Task: estimate the PET-OMat-S (machine-learned potential) result for Ti<sub>2</sub>NbAl<sub>5</sub> (I4/mmm).
Answer: atomic volume 16.1 A^3/atom

Task: estimate the SevenNet-l3i5 (machine-learned potential) result for YMnFeGe<sub>2</sub> (I-4m2) (+1.5% biaxial strain parallel to (001)).
Answer: atomic volume 16.8 A^3/atom

Q: What does PET-OMat-S (machine-learned potential) give for NiRh<sub>7</sub>Pd<sub>2</sub> (C2) (+0.8% biaxial strain parallel to (001))?
A: The atomic volume is 14.2 A^3/atom.

Task: estimate the DFT-r2SCAN result for FeBi<sub>2</sub> (I4/mcm) (parallel spin configuration).
Answer: atomic volume 23.5 A^3/atom

Task: estimate the DFT-r2SCAN result for Sr4Ga6O12S (I-43m).
Answer: atomic volume 18.7 A^3/atom

Task: estimate the DFT-PBEsol result for Sr<sub>3</sub>PbSn<sub>2</sub>O<sub>9</sub> (P-3m1) (under 16 GPa).
Answer: atomic volume 12.8 A^3/atom

Q: What does DFT-PBEsol give for RbNaPb<sub>2</sub>P<sub>2</sub> (P3m1)?
A: The atomic volume is 29.5 A^3/atom.

Q: What does DFT-r2SCAN give for Nb<sub>3</sub>CrAl<sub>2</sub>B<sub>2</sub> (P3m1)?
A: The atomic volume is 14.3 A^3/atom.

Task: estimate the DFT-r2SCAN result for YSc<sub>5</sub>AlN<sub>7</sub> (R3m).
Answer: atomic volume 11.4 A^3/atom

As measured, unstrained NbO2 (I41/a) has a volume of 11.59 Å³/atom (diffraction).
Q: What does MACE-MPA-0 (machine-learned potential) give for alpha-NbO<sub>2</sub> (-0.5% biaxial strain parallel to (001))?
A: The atomic volume is 12.2 A^3/atom.

Q: What does PET-OMat-S+D3(BJ) (machine-learned potential) give for La2FeCoO6 (R-3) (-0.75% uniaxial strain along [0001])?
A: The atomic volume is 11.5 A^3/atom.

Task: estimate the r²SCAN+rVV10 result for ZrHf<sub>2</sub>Se<sub>4</sub>Te<sub>2</sub> (P3m1).
Answer: atomic volume 27.2 A^3/atom